Computed values

Calculations on BN (F-43m) with r2SCAN yield a shear modulus G of 402 GPa and a Young's modulus of elasticity of 897 GPa. In experiments on BN (F-43m), the shear modulus is 405 GPa (cubic (c-BN)) and the Young's modulus is 890 GPa (cubic).
Calculations on B1 CaS with r2SCAN yield a density of 2.59 g/cc, an energy relative to the most stable decomposition products of -399 meV atom⁻¹ and an atomisation energy per atom of 4.98 eV/atom. Measurements on it find a density of 2.59 g/cm³ (oldhamite, cubic) and a cohesive energy of 925 kJ/mol (heats of formation).
With r2SCAN, we obtain for YWN3 (R3c, no. 161) a density of 8.55 g/cc, an energy relative to the most stable decomposition products of 46 meV atom⁻¹ and an atomisation energy per atom of 6.47 eV/atom.
With r2SCAN+U, we obtain for trirutile Ta2VO6 a volume per atom of 12 Å3/atom. Experimentally, it has a volume of 11.05 Å³/atom (diffraction).
Calculations on Ga3Al10O17 (C2/m, no. 12) with r2SCAN yield a density of 3.96 g/cc, an energy relative to the most stable decomposition products of 108 meV atom⁻¹, an atomisation energy per atom of 5.97 eV/atom and an electronic DOS g(EF) of 0.02 per eV per atom.
Calculations on Na48MoO27 (F-43m, no. 216) with a learned potential, on a structure that the potential relaxed and DFT didn't yield a volume after relaxation with a machine-learning interatomic potential instead of DFT of 14.59 Å3/atom, a MLFF formation energy E_form of the MLFF-optimised structure without DFT re-optimisation of -1.418 eV/atom and a machine-learned force field energy above the hull of competing phases (MLFF-optimised geometry, not optimised by DFT) of 82 meV atom⁻¹.
Calculations on beta-Li3Sb (compare: structure) with RPBE yield a RPBE equilibrium volume of 18.23 Å3/atom and a ΔEf (RPBE) of -0.620 eV/atom. In the lab, it shows a volume of 17.75 Å³/atom (diffraction).
Calculations on Cu3MgAl2O6 (C2/m, no. 12) with r2SCAN yield a bulk modulus B0 of 167 GPa.
Calculations on FeAl2VO6 (R3, no. 146) with r2SCAN+U yield a shear modulus G of 105 GPa and a Young's modulus of elasticity of 274 GPa.
Calculations on RhSiSb (C2/m) with r2SCAN+rVV10 yield a volume per atom of 19 Å3/atom.
Calculations on κ-Fe3AlC (Pm-3m) with PBEsol (remark: the magnetic order is undecided) yield a largest local moment of 0.90 μ_B, a magnetization of 0.30 T, an absolute DOS spin polarization at EF of 58 % and an energy change from FM to the most stable non-FM ordering of -1 meV per magnetic atom.
With r2SCAN+rVV10, we obtain for Ge3S5 (C2/m) a magnetic moment per atom of 0.0 μB/atom.
Calculations on Mg2ZrCr (P4/nmm, no. 129) with r2SCAN yield a formation enthalpy of 0.1 eV/atom.
Calculations on Au2TiSi (Pnma) with r2SCAN yield a volume per atom of 17 Å3/atom.
With r2SCAN, we obtain for SrNi4Si (Pnma, no. 62) a density of 6.53 g/cc, an energy relative to the most stable decomposition products of 110 meV atom⁻¹, an atomisation energy per atom of 4.41 eV/atom and an electronic DOS g(EF) of 0.76 per eV per atom.
With r2SCAN+rVV10, we obtain for V2SiSe5 (P-1) a volume per atom of 21 Å3/atom.
Calculations on CrZn3P4 (P21/c, no. 14) with r2SCAN+rVV10 yield a density of 4.66 g/cc, an energy relative to the most stable decomposition products of 146 meV atom⁻¹, an atomisation energy per atom of 3.08 eV/atom and an electronic DOS g(EF) of 0.20 per eV per atom.
With G₀W₀@r2SCAN, we obtain for Be2AlPN4 (Pmn21, no. 31) a calculated smallest vertical QP gap minus fundamental QP gap (G₀W₀ without e–h interaction) of 0.14 eV.
Calculations on In2HfGeTe6 (P21/m) with r2SCAN+rVV10 yield a volume per atom of 31 Å3/atom.
Calculations on V4SiAs4 (P21/m, no. 11) with r2SCAN+rVV10 yield a formation enthalpy of -0.5 eV/atom.
With r2SCAN, we obtain for Zr3Ti2Mn3 (P6/mmm, no. 191) (ISPIN = 1) a volume per atom of 16 Å3/atom.
Calculations on Ag2S2O5 (C2, no. 5) with r2SCAN+rVV10 yield a volume per atom of 14 Å3/atom.
With r2SCAN, we obtain for Sr2TiGeO6 (Fm-3m, no. 225) a calculated VBM–CBM gap of 3.2 eV.
With r2SCAN, we obtain for inverse Heusler Ti2MnGa a formation enthalpy of -0.4 eV/atom.